First-principles data

GGA-PBE run on orthorhombic CaCl2 [#58], (010) in-plane biaxial strain of -2.4% finished: strain energy Es = 3.202 meV per atom, direction-averaged in-plane stress σip (positive for tension) = -0.677 GPa
PET-OMat-S (machine-learned potential) run on HfTiN2 [P4/mmm] finished: average volume per atom = 10.8 Å^3/atom
GGA-PBEsol run on sulvanite Cu3NbS4 [#215], uniaxially strained by -1% along [001] (remark: without LO-TO splitting) finished: highest Γ-point phonon frequency = 432 cm⁻¹; vs expt.: unstrained Cu3NbS4 (P-43m): highest zone-centre phonon = 440 cm⁻¹ (infrared reflectivity)
PET-MAD-S 1.6 (machine-learned potential) run on Li2CuBi [#225], 4 GPa finished: average volume per atom = 15.5 Å^3/atom